DFT results

Task: estimate the CAM-B3LYP result for orthorhombic ZnHoCsTe3 (Cmcm) (geometry: r2SCAN-rVV10) (remark: 4f levels left out).
Answer: calculated band gap 4.61 eV
When ZnHoCsTe3 (Cmcm) is measured, the band gap is 2.12 eV (orthorhombic, approximate).

Q: What does MS2 give for ZnO?
A: The calculated band gap is 0.75 eV.
As measured, it has a band gap of 3.37 eV (300 K).

Task: estimate the B3LYP result for wurtz-stannite MgCu2SiS4.
Answer: calculated band gap 3.23 eV
In the lab, it shows a band gap of 3.2 eV (orthorhombic).

Task: estimate the BEEF-vdW result for Bi2WO6 (Pca21).
Answer: calculated band gap 2.57 eV

Q: What does BLYP give for monoclinic B4C (Cm)?
A: The calculated band gap is 3.08 eV.
Experiment gives B4C (R-3m) a band gap of 2.09 eV (boron carbide, exact stoichiometry not stated; later revised value).

Task: estimate the r2SCAN with spin-orbit coupling result for rocksalt LaP (r2SCAN-optimized structure).
Answer: calculated band gap 0.07 eV

Task: estimate the LC-ωPBE result for spinel Co2ZnO4 (after r2SCAN+U structural relaxation).
Answer: calculated band gap 9.22 eV
Experiment gives Co2ZnO4 (Fd-3m) an optical gap of 2.26 eV (film, optical transmission).

Task: estimate the r2SCAN0 result for Si.
Answer: calculated band gap 1.85 eV
When it is measured, the band gap is 1.12 eV (298 K, undoped).